DFT results

Within SCAN, Sn2Ta2O7 (Fd-3m) is found to have a volume of 13.6 Å³/atom. As measured, it has a volume of 13.04 Å³/atom (diffraction).
CdSiP2 (I-42d) (on the r2SCAN structure) was studied in HSE06, where its theoretical band gap equals 2.01 eV. In experiments on it, the band gap is 2.2 eV (chalcopyrite, 0 K).
BiMnO3 (C2/c) was studied in PBE+D3, where its formation energy equals -1.48 eV/atom.
zinc-blende ZnS (F-43m) was studied in revPBE, where its highest phonon at Γ with LO-TO splitting equals 320 cm⁻¹ and its LO phonon at Γ equals 320 cm⁻¹. In the lab, ZnS (F-43m) shows a zone-centre LO phonon of 350 cm⁻¹ (zincblende).